PBE run on Ge2IrNiPd2 in No. 115, -0.8% strain applied along the [001] axis finished: atomic volume = 15 Å³ per atom
PBEsol run on AgPt3 in No. 65, -1.5% strain applied along the [001] axis finished: atomic volume = 15 Å³ per atom [experiment: unstrained AgPt3 (Pm-3m): volume 14.83 Å³/atom (diffraction)]
PBEsol run on GeN2Zn in No. 156 finished: atomic volume = 12 Å³ per atom [experiment: GeN2Zn (Pna21): volume 11.40 Å³/atom (diffraction)]
PBE run on MoN2Ti in No. 187, +1.5% strain applied along the [0001] axis finished: atomic volume = 10 Å³ per atom
PET-OMat-S (machine-learned potential) run on Co2Mo in No. 227 finished: atomic volume = 12 Å³ per atom
PBE run on Al5CoErHo in No. 160 finished: atomic volume = 19 Å³ per atom
PBE run on Pb2ZrTiO6 in Pmm2 finished: atomic volume = 14 Å³ per atom
LDA run on MnS in No. 166 finished: atomic volume = 15 Å³ per atom [experiment: MnS (F-43m): volume 21.95 Å³/atom (diffraction)]
PBE+U run on Cu3Cr2MnO6 in C2/m finished: atomic volume = 12 Å³ per atom
PET-OMat-S (machine-learned potential) run on FePb2TaO6 in Fm-3m, -1% uniaxial strain along [001] (remark: not the ground state) finished: atomic volume = 13 Å³ per atom
MACE-MPA-0 (machine-learned potential) run on PbZrO3 in P4mm finished: atomic volume = 15 Å³ per atom [experiment: PbZrO3 (Pbam): volume 14.25 Å³/atom (300 K, diffraction)]
PBE run on AlLuO3 in No. 160, -2% isotropic strain within the (0001) plane finished: atomic volume = 11 Å³ per atom